Calculated properties

Formula  Symmetry  Case  Theory  Remark  Result  experimental value
PbCl2  -  two-dimensional crystal, +1% uniaxial strain along a shortest lattice vector  GGA-PBEsol  -  mean nearest-neighbour distance 2.894 angstrom; thickness d from the bottommost to the topmost atom 2.954 angstrom; shortest Cl nearest-neighbour distance 2.894 angstrom; longest center-to-vertex distance in the Cl coordination polyhedron 2.898 angstrom  -
tetragonal LuFe4Ga2  P4_2/mnm, tetragonal  -  GGA-PBE  -  lattice parameter a 7.075 angstrom; cell length c 4.045 angstrom  -
AlTaO4  C2/m  -  PET-OMat-S+D3(BJ) (machine-learned potential)  -  mean atomic volume 11.9 Å³ per atom  volume 11.73 Å³/atom (diffraction)
TiMo3N2  Imm2  +1.5% shear strain between [010] and [100]  GGA-PBEsol  -  mean nearest-neighbour distance 2.065 angstrom; shortest Mo nearest-neighbour distance 2.069 angstrom; longest center-to-vertex distance in the Mo coordination polyhedron 2.117 angstrom  -
cubic SnHfO4  F-43m, cubic  -  GGA-PBEsol  -  lowest optical-branch frequency at the BZ center (negative for an imaginary mode) 20.70 cm-1; average high-frequency dielectric constant 2.288; directionally averaged long-wavelength refractive index 1.512; refractive index difference ne − no 0.000  -
tetragonal AuZnH2  P4/mmm, tetragonal  -  PET-OMAD-S (machine-learned potential)  doubtful: it relaxed to a cell whose proportions differ from the given one's by over 8%; without LO-TO splitting  ω_max(Γ) 2233 cm-1  -
tetragonal ordered MgSe0.2Te0.8  I-4, tetragonal  -  GGA-PBEsol  -  formation energy from the elements -0.89 eV per atom  -
La2RuAlO6  P4/mmm  at 12 GPa  DFT-LDA  -  lattice parameter a 5.339 angstrom; cell length c 3.725 angstrom; volumetric mass density 7.848 g/cm^3; mean nearest-neighbour distance 1.997 angstrom; shortest O nearest-neighbour distance 1.816 angstrom; longest center-to-vertex distance in the O coordination polyhedron 1.959 angstrom  -
w-AlN  -  +1.5% biaxial strain in the (0001) plane, other dimensions held  r²SCAN  -  static εr 8.5  unstrained AlN (hexagonal, P63mc): static permittivity 8.5
orthorhombic CuAs2  Pnnm, orthorhombic  -  GGA-PBEsol  doubtful: it includes the strain energy of another functional's geometry  formation energy from the elements 0.08 eV per atom  -
cubic Ac2ZnGe  Fm-3m, cubic  -  PET-OMat-S (machine-learned potential)  -  formation energy from the elements -0.42 eV per atom  -
Co2Ni2Al3  R-3m  -  GGA-PBEsol  doubtful  shortest Co nearest-neighbour distance 2.452 angstrom  -
rhombohedral Li2TaSbO6  R3, rhombohedral  -  MACE-MPA-0 (machine-learned potential)  -  lowest optical-branch frequency at the BZ center (negative for an imaginary mode) 152.5 cm-1  -
tetragonal ordered AlP0.8As0.2  I-4m2, tetragonal  -  GGA-PBE  -  formation energy from the elements -0.60 eV per atom  -
tetragonal Ga2AsBi  P-4m2, tetragonal  -  r²SCAN  -  lattice parameter a 5.265 angstrom; cell length c 3.274 angstrom; volumetric mass density 7.747 g/cm^3; mean nearest-neighbour distance 2.725 angstrom; shortest Bi nearest-neighbour distance 2.882 angstrom; longest center-to-vertex distance in the Bi coordination polyhedron 3.368 angstrom  -
LiAu3  I4/mmm  -  r²SCAN  -  density of states within about 0.2 eV of the Fermi energy 0.220 states/eV per atom; ⟨vF⟩ 11.42 10⁵ m/s  -